Simulation summary

the barium copper thorium sulfide Ba₂Cu₄Th₃S₁₀ (Fmm2) was studied in HSE06 hybrid DFT, where its computed band gap equals 1.6 eV.
Within DFT (PBE), vacancy-ordered double perovskite Cs₂GeCl₆ is found to have a volume of 33 Å³/atom. When it is measured, the volume is 29.56 Å³/atom (diffraction).
Within DFT (PBE), CuFeS4 (P21/c) is found to have a volume of 15 Å³/atom.
HfNiB (F-43m) was studied in DFT (PBE), where its magnetic moment equals 0.0 μB/atom.
Within r2SCAN meta-GGA, the yttrium cobalt antimonide Y₃Co₃Sb₄ (Fdd2) is found to have a formation energy of -0.6 eV/atom.
Ta₅Si₃B (P6₃/mcm) was studied in r2SCAN meta-GGA, where its formation energy equals -0.7 eV/atom.
Ag₃SO₄ (Fm3̄m) was studied in r2SCAN+D4, where its rise of pressure for each kelvin at fixed volume and 300 K by r2SCAN equals 4.16 MPa/K.
Within DFT (PBE), the lithium iron fluoride Li₂FeF₄ (Cmmm) is found to have a largest atomic moment of 3.32 μB, a magnetisation of 0.00 T and a lead of parallel spins over the best other order of -2 meV per magnetic atom.